In5SnSb3Te in P1 by HSE06 hybrid DFT -> net magnetization 0.00 μB/atom
(11-20)-oriented Ti5VFe4 surface in R-3m by r2SCAN meta-GGA -> vacuum work function 4.56 eV
BiGaSe3 in P2_1/m by r²SCAN+rVV10 -> lattice contribution to the thermal conductivity along a at room temperature (Boltzmann transport, r2SCAN functional) 0.62 W/(m K), κL along b at room temperature (r2SCAN, phonon BTE) 4.20 W/(m K), κL along c at room temperature (r2SCAN-BTE) 1.03 W/(m K), phonon MFP at 50% of cumulative κL at room temperature from the Boltzmann transport equation with r2SCAN 19.1 nm, isotropic average of the lattice thermal conductivity tensor at room temperature without isotopic disorder (phonon Boltzmann equation, r2SCAN meta-GGA) 1.99 W/(m K), 4-phonon to total scattering rate ratio for heat-carrying modes (phonon BTE, r2SCAN, 300 K) 9.7 %
FeRh3 in P6_3/mmc by r2SCAN meta-GGA -> shear modulus μ 106 GPa, E 277 GPa
ZrO2 in P4_2/nmc by r²SCAN+rVV10 -> ΔHf -3.78 eV atom⁻¹ [lab value: ZrO2 (phase not stated): formation enthalpy -259 kcal/mol (298 K)]
ordered ZnSe0.25S0.75 in Pmn2_1 by r2SCAN meta-GGA -> ΔHf -0.94 eV atom⁻¹
columbite CdNb2O6 by r2SCAN meta-GGA -> lattice contribution to the thermal conductivity along a at room temperature (Boltzmann transport, r2SCAN functional) 3.79 W/(m K), κL along b at room temperature (r2SCAN, phonon BTE) 3.08 W/(m K), κL along c at room temperature (r2SCAN-BTE) 5.52 W/(m K), phonon MFP at 50% of cumulative κL at room temperature from the Boltzmann transport equation with r2SCAN 30.9 nm, isotropic average of the lattice thermal conductivity tensor at room temperature without isotopic disorder (phonon Boltzmann equation, r2SCAN meta-GGA) 4.17 W/(m K), 4-phonon to total scattering rate ratio for heat-carrying modes (phonon BTE, r2SCAN, 300 K) 5.0 %
(010)-oriented Pd3AgBi surface in P2_1/m by DFT (PBEsol) -> surface energy σ 1.11 J/m2
CsTe4Se2 in P1 by r²SCAN+rVV10 -> net magnetization 0.00 μB/atom
(010)-oriented SiSe surface in Cmcm by r²SCAN+D4 -> surface energy σ 0.12 J/m2
BaZnSn3 in I4mm, (112) surface by r2SCAN meta-GGA -> surface energy σ 0.43 J/m2
Ga2SiS in I-42d by DD-RSH-CAM with spin-orbit coupling -> computed bandgap 2.11 eV
(11-20)-oriented CuPt-ordered GaAs0.5P0.5 surface by r²SCAN+rVV10 -> surface energy σ 0.93 J/m2
Ba6HfO8 in Fm-3m by r2SCAN meta-GGA -> shear modulus μ 42 GPa, E 107 GPa
(11-1)-oriented Mn3Pd7 surface in C2/m by r²SCAN+rVV10 -> surface energy σ 2.09 J/m2
NaHg2O2I in P6_222 by HSE06 hybrid DFT -> DIBL (n-type device) 51 mV/V, electron mobility along the channel 34.3 cm² V⁻¹ s⁻¹, Fröhlich scattering rate of electrons in the channel 150.6 per ps, inverse subthreshold slope of the n-channel FET 70 mV per decade
YVO4 in I41/amd by r²SCAN+U -> ΔHf -3.22 eV atom⁻¹
Mg2ZrSn in P4/nmm by r2SCAN meta-GGA -> net magnetization 0.00 μB/atom
Ca4LaTe5 in I4/mmm by DFT (PBEsol) -> computed bandgap 0.00 eV
trechmannite (AgAsS2) by r²SCAN+rVV10 -> atomic volume 21.2 Å³/atom [lab value: volume 21.44 Å³/atom (diffraction)]
MnIn2F6 in Pnma by r²SCAN+U -> computed smallest direct gap 3.23 eV
FeWO4 in P-1, element: O by harmonic phonons in HSE06 (with PBEsol+U's Born charges) -> minimum Γ-point optical mode frequency with the HSE06 hybrid functional (imaginary modes negative) 94 cm-1, maximum HSE06 phonon frequency at Γ (no NAC) 913 cm-1, HSE06-calculated lowest vibrational frequency among modes that double the unit cell (negative for an unstable mode) 54 cm-1, HSE06 imaginary soft-mode frequency (most negative value, 0 if none) 0 cm-1, highest phonon wavenumber from the HSE06 hybrid functional 929 cm-1, HSE06 mean phonon frequency ⟨ω⟩ 381 cm-1 [lab value: FeWO4 (P2/c): highest zone-centre phonon 875 cm⁻¹ (Raman)]
Li2PtO2 in Immm by derived from AMSET without the carriers' screening of phonons (r²SCAN's bands fitted to HSE06's, with spin-orbit coupling), and from the phonons' Boltzmann equation (r²SCAN+rVV10) -> peak p-type ZT at 600 K with the lattice thermal conductivity scaled from 300 K 0.060
Lu2Ir3Si5 in Ibam by isotropic Eliashberg theory in r²SCAN -> r2SCAN-based critical temperature within the isotropic Migdal–Eliashberg formalism 1.7 K
LiSr4CuO4(CO3)2 in I-42m by r²SCAN+rVV10 -> shear modulus μ 37 GPa, E 98 GPa
AgAlTe2 in I-42d by r2SCAN meta-GGA -> lattice contribution to the thermal conductivity at room temperature, maximized over direction (Boltzmann equation, r2SCAN functional) 1.67 W/(m K)
Sc3GaO6 in R-3 by Boltzmann equation in r²SCAN -> off-diagonal fraction κOD/κL at room temperature (BTE, r2SCAN) 6.36 %, max/min LTC anisotropy at room temperature (DFT-r2SCAN + BTE) 1.09, lattice thermal conductivity along the least conductive direction at room temperature (r2SCAN) 12.0 W/(m K), mean ratio of phonon line width to phonon frequency at room temperature (DFT-BTE, r2SCAN) 1.53 %, BTE-calculated mean phonon thermal conductivity κph at room temperature using the r²SCAN functional 12.73 W/(m K)
Mg2Zr5O12 in P-1 by r2SCAN meta-GGA -> high-frequency dielectric constant ε∞ (r2SCAN) 4.36
Sc2Ti2O7 in C2/m by an optimally tuned hybrid (PBE-based) -> offset of the lowest direct gap above the band gap, calculated with the optimally tuned hybrid 0.16 eV, optimally tuned short-range exact-exchange fraction 25.0 %, spread Ω of the Wannier function used in the optimal tuning 1.06 Å²
ordered Bi2Te1.5S1.5 in R3m by r²SCAN+rVV10 -> ρ 7.20 g cm⁻³, energy relative to competing phases 14 meV/atom, cohesive energy of the solid 3.05 eV atom⁻¹
Ba7Ti2Nb4O21 in R-3m by r2SCAN meta-GGA -> ΔHf -3.27 eV atom⁻¹
wurtz-stannite Ag2CdSiS4 by derived from AMSET without the carriers' screening of phonons (r²SCAN's bands fitted to HSE06's, with spin-orbit coupling), and from the phonons' Boltzmann equation (r²SCAN) -> n-type zT_max at 600 K with κ_lat extrapolated from 300 K 0.411